First-principles data

CdCa (space group Pm-3m) (cell parameters taken from SrCd) was studied in MACE-MPA-0 (machine-learned potential), where its Voigt–Reuss–Hill shear modulus equals 12.59 GPa, its VRH Young's modulus equals 28.53 GPa, its stiffness matrix element C11 equals 26.29 GPa, its stiffness matrix element C12 equals 6.29 GPa, its stiffness matrix element C44 equals 14.69 GPa and its Poisson's ratio (Voigt–Reuss–Hill average) equals 0.133.
Within r²SCAN+D4, SiO2 (space group I41/amd) is found to have a computed E_g (direct) of 7.865 eV. Measurements on SiO2 (P42/mnm) find an optical gap of 8.75 eV (single crystal, 290 K, optical absorption threshold).
Within DFT (PBEsol), TiHf3B8 (space group P6/mmm) is found to have a near-Fermi-level density of states (DOS, window half-width ≈ 0.4 eV) of 0.110 states/eV per atom, a Voigt–Reuss–Hill shear modulus of 257.0 GPa, a VRH Young's modulus of 582.2 GPa, a stiffness matrix element C11 of 634.7 GPa, a stiffness matrix element C12 of 65.17 GPa and a stiffness matrix element C13 of 128.6 GPa.
Within DFT (r2SCAN), AlB2-type YB2 (space group P6/mmm) is found to have a phonon contribution to the basal-plane electrical resistivity at 300 K of 14.20 μΩ·cm, a ρ_ph(300 K) along c of 15.71 μΩ·cm, an electron-phonon coupling parameter of 0.415 and an electron mean free path λ (300 K) of 9.717 nm. As measured, it has a resistivity of 39 μΩ cm (AlB2 type, single crystal, in the basal plane) and a resistivity of 39 μΩ cm (300 K).
Within PET-OMat-S (machine-learned potential), rock-salt SrSe (space group Fm-3m) (-3% (001) biaxial strain) is found to have a volume per atom of 29.8 Å^3/atom. Experiment gives unstrained SrSe (Fm-3m) a volume of 30.23 Å³/atom (diffraction).
calcite-type MgCO3 (+0.5% (0001) biaxial strain) was studied in DFT (PBEsol), where its lattice strain Δd/d_0 of the (0001) planes equals -0.397 %.
Within PET-OMAD-S (machine-learned potential), Y3Li2NaS6 (space group C2/m) is found to have a volume per atom of 20.5 Å^3/atom.
rock-salt SrS was studied in HSE03, where its computed band gap equals 3.16 eV. Experimentally, it has a band gap of 4.1 eV (298 K).
Within DFT (r2SCAN), rock-salt ScAs (space group Fm-3m) is found to have a computed band gap of 0.00 eV. Measurements on ScAs (Fm-3m) find a band gap of 0 eV (metallic, no gap).
SnRhMgLi (space group F-43m) was studied in DFT (PBEsol), where its stiffness matrix element C44 equals 75.44 GPa, its Poisson's ratio (Voigt–Reuss–Hill average) equals 0.291, its speed of sound (longitudinal, polycrystalline) equals 4.957 km s⁻¹, its shear sound speed (polycrystalline) equals 2.692 km s⁻¹ and its θ_D from the mean sound velocity equals 355.1 K.
Within PET-MAD-S 1.6 (machine-learned potential), MoTiC (space group I-4m2) is found to have a lowest optical-branch frequency at the BZ center (negative for an imaginary mode) of 143.2 cm^-1.
WAlN2 (space group P3m1) was studied in PET-OMat-S (machine-learned potential), where its volume per atom equals 11.2 Å^3/atom.
SiPt (space group Pmma) was studied in DFT (PBEsol), where its lowest optical-branch frequency at the BZ center (negative for an imaginary mode) equals -124.4 cm^-1.
Within DFT (PBEsol), δ-WC (+2.4% [0001] uniaxial strain) is found to have a volume per atom of 10.4 Å^3/atom. Experiment gives unstrained WC (P-6m2) a volume of 10.32 Å³/atom (diffraction).
hexagonal diamond Si (space group P63/mmc) (+3% (10-10) biaxial strain) was studied in B3LYP, where its computed band gap equals 1.34 eV. Experimentally, unstrained Si (4H, P63/mmc) has an optical gap of 1.2 eV (single crystal).
Within PET-OMAD-S (machine-learned potential), wurtzite InN (space group P63mc) is found to have a Voigt–Reuss–Hill shear modulus of 48.49 GPa, a VRH Young's modulus of 129.3 GPa, a stiffness matrix element C11 of 198.3 GPa, a stiffness matrix element C12 of 102.5 GPa, a stiffness matrix element C13 of 86.65 GPa and a stiffness matrix element C33 of 214.1 GPa. Measurements on it find a C12 of 104 GPa (298 K). Measurements on InN (P63mc) find a C11 of 225 GPa (film, grazing-incidence inelastic x-ray scattering), a C13 of 108 GPa (film, grazing-incidence inelastic x-ray scattering) and a C33 of 265 GPa (film, grazing-incidence inelastic x-ray scattering).
zinc-blende ZnS (-1.2% (001) biaxial strain) was studied in DFT (PBEsol) (remark: doubtful), where its lattice strain Δd/d_0 of the (001) planes equals 1.459 %.
Within PET-OMat-S (machine-learned potential), HfTaCN (space group P3m1) is found to have a volume per atom of 11.5 Å^3/atom.
RhAl3 (space group Pm-3m) was studied in DFT (PBE), where its near-Fermi-level density of states (DOS, window half-width ≈ 0.2 eV) equals 0.330 states/eV per atom.
rock-salt BaS (space group Fm-3m) was studied in DFT (PBEsol), where its volume per atom equals 31.9 Å^3/atom. Measurements on it find a volume of 32.58 Å³/atom (diffraction).
ScGe (space group Cmcm) was studied in DFT (PBEsol), where its crystal density equals 5.258 g/cc, its ⟨d_NN⟩ equals 2.664 Å, its unit-cell edge length a equals 3.977 Å, its cell length b equals 10.00 Å, its unit-cell edge length c equals 3.734 Å and its avg. NN distance at the Sc site (15 neighbors) equals 3.208 Å. Experiment gives it a = 4.007, b = 10.06, c = 3.762 Å (powder, diffraction, on the paper's own axes).
Within DFT (PBEsol), SrMg2Sb2 (space group P-3m1) (+2% biaxial strain in the (0001) plane) is found to have a lattice strain Δd/d_0 of the (0001) planes of -1.332 %.
Within DFT (PBE), antifluorite Li2Te (space group Fm-3m) is found to have a stiffness matrix element C44 of 20.88 GPa, a Poisson's ratio (Voigt–Reuss–Hill average) of 0.211, a speed of sound (longitudinal, polycrystalline) of 3.868 km s⁻¹, a shear sound speed (polycrystalline) of 2.340 km s⁻¹ and a θ_D from the mean sound velocity of 270.5 K.
Within DFT (PBEsol), wurtzite InSb (space group P63mc) (started as wurtzite) is found to have a crystal density of 5.668 g/cc, a ⟨d_NN⟩ of 2.821 Å, a unit-cell edge length a of 4.599 Å, a unit-cell edge length c of 7.567 Å and a smallest separation between any indium atom and another atom of 2.821 Å. Experiment gives InSb (P63mc) a = 4.571, c = 7.522 Å (nanostructure, X-ray diffraction). Experiment gives InSb (zincblende, F-43m) a density of 5.7751 g/cm³ (300 K).
hexagonal close-packed Y (-1.5% (11-20) biaxial strain) was studied in DFT (PBE), where its near-Fermi-level density of states (DOS, window half-width ≈ 0.2 eV) equals 1.911 states/eV per atom, its avg. Fermi velocity v_F equals 2.691 10⁵ m/s, its energy difference ΔE with respect to the unstrained lattice equals 3.554 meV atom⁻¹ and its mean in-plane stress σ_∥ (positive = tensile) equals -1.313 GPa.
AlB3N4 (space group P-43m) was studied in DFT (PBE), where its volume per atom equals 7.1 Å^3/atom.
Within DFT (LDA), Nb2WTa (space group Fm-3m) (cell parameters taken from TaWMo2) is found to have a near-Fermi-level density of states (DOS, window half-width ≈ 0.2 eV) of 0.923 states/eV per atom and an avg. Fermi velocity v_F of 6.816 10⁵ m/s.
AlScAs2 (space group P3m1) was studied in DFT (PBEsol), where its crystal density equals 3.624 g/cc, its ⟨d_NN⟩ equals 2.500 Å, its unit-cell edge length a equals 4.132 Å, its unit-cell edge length c equals 6.872 Å and its avg. NN distance at the As site (4 neighbors) equals 2.547 Å.
NbMoGe4 (space group P4/mmm) was studied in DFT (PBEsol) (remark: without LO-TO splitting), where its ω_max(Γ) equals 252 cm^-1.
Within DFT (PBEsol), rosiaite-type SrSb2O6 is found to have a unit-cell edge length a of 5.304 Å, a unit-cell edge length c of 5.378 Å, a crystal density of 5.412 g/cc and a ⟨d_NN⟩ of 2.066 Å. Measurements on SrSb2O6 (P-31m) find a = 5.272, c = 5.366 Å (294 K, diffraction).
Al2PAs (space group P3m1) (+3.6% (0001) biaxial strain) was studied in PBEsol on HSE06 bands + spin-orbit coupling, where its mean mobility of electrons over crystal directions at 300 K equals 797.3 cm²/Vs, its average electron mobility in the strained plane at 300 K equals 1066 cm²/Vs, its μ_e,⊥(300 K) along the strain-plane normal equals 259.1 cm²/Vs, its directionally averaged hole mobility at 300 K equals 233.7 cm²/Vs, its 300 K average hole mobility in the plane of the applied strain equals 130.7 cm²/Vs and its hole mobility μ_h normal to the plane of strain at 300 K equals 439.6 cm²/Vs.
rock-salt YAs (space group Fm-3m) was studied in DFT (PBE), where its volume per atom equals 24.7 Å^3/atom. As measured, YAs (Fm-3m) has a volume of 24.21 Å³/atom (diffraction).